formula, symmetry, system, observed, method, remark, result
FeGe2, I4/mcm, -, -, "MACE-MPA-0 (a learned potential that was trained on PBE), at its own relaxed structure and not DFT's", -, volume 15 Å³/atom
CoSb2O6, P42/mnm, -, volume = 11.14 Å³/atom (diffraction), PBE+D3, D3 may have made this false, volume 12 Å³/atom
zinc-blende copper(I) fluoride, -, -, -, PBE0, -, computed least direct gap 1.23 eV
chromium aluminum carbide MAX phase, P6₃/mmc, -, -, r²SCAN, -, elastic constant C33 347 GPa; elastic constant C44 130 GPa; elastic constant C66 141 GPa
monoclinic copper(II) fluoride, -, -, formation enthalpy = -1.875 eV/atom (298 K), optB86b-vdW, -, formation energy -1.6 eV/atom
hexagonal gallium(II) sulfide, -, -, formation enthalpy = -194.1 kJ/mol (298 K), rev-vdW-DF2, -, formation energy -0.7 eV/atom
olivine-type cadmium orthogermanate, -, -, "a = 11.12, b = 6.57, c = 5.19 Å (diffraction, on the paper's own axes)", HSE, -, lattice constant a 11.241 Å; lattice constant b 6.602 Å; lattice constant c 5.210 Å
scheelite-type CaMoO4, I41/a, -, highest zone-centre phonon = 877 cm⁻¹ (Raman spectroscopy), GGA-PBEsol, without LO-TO splitting, highest zone-center phonon 879 cm-1
K₃Ta₂AsS₁₁, Cc, r2SCAN-optimized structure, "optical gap = 2.21 eV (powder, electronic absorption spectroscopy)", "PBEsol+DMFT at 600 K with a fixed double counting, paramagnetic", -, computed band gap 2.2 eV
Ti2InC, P63/mmc, -, -, BLYP, -, volume 16 Å³/atom
Na₃Li(SO₄)₂·6H₂O, R3c, -, -, B3LYP, -, formation energy -1.4 eV/atom
MgTe2O5, Pbcn, -, -, revPBE+D3, -, electronic permittivity 4.61
HfAg, P4/nmm, -, -, "PET-OMat (a learned potential that was trained on PBE), at its own relaxed structure and not DFT's", -, volume 20 Å³/atom
ZrSe3, P21/m, -, -, HSEsol, -, computed least direct gap 1.24 eV
BaAg2SnS4, I222, -, "a = 6.854, b = 7.127, c = 8.117 Å (diffraction, on the paper's own axes)", HSEsol, -, lattice constant a 6.787 Å; lattice constant b 7.114 Å; lattice constant c 8.088 Å
CrS, C2/c, -, "ordered moment = 3.4 μB (monoclinic, for Cr, neutron diffraction)", r²SCAN, -, spin moment of Cr 3.31 μB
CsCl-type thallium chloride, -, -, zone-centre TO phonon = 63 cm⁻¹ (infrared reflectivity oscillator fit), BEEF-vdW, -, TO phonon at Γ 23.0 cm⁻¹
PdPb₂, I4/mcm, -, volume = 22.95 Å³/atom (diffraction), PBE+D3, -, volume 23 Å³/atom
defect chalcopyrite mercury thiogallate, I4̄, -, -, HSE06+D3, -, formation energy -0.7 eV/atom
orthorhombic copper cadmium germanium sulfide, -, -, "a = 7.705 Å (powder X-ray diffraction, on the paper's own axes)", vdW-DF3-opt2, -, lattice constant a 7.708 Å; lattice constant b 6.549 Å; lattice constant c 6.309 Å
potassium blue bronze (K₃Mo₁₀O₃₀), -, -, volume = 14.08 Å³/atom (diffraction), revPBE+D3, -, volume 14 Å³/atom
orthorhombic aluminum tungstate, -, -, -, HSE06+D3, D3 may have made this false, highest phonon at Γ with LO-TO splitting 1091 cm⁻¹
K3SbS4, Cmc21, -, -, RPBE, -, formation energy -0.9 eV/atom
silver indium telluride, I4̄2d, -, "band gap = 0.95 eV (300 K, thermal gap)", HSE, -, computed band gap 1.0 eV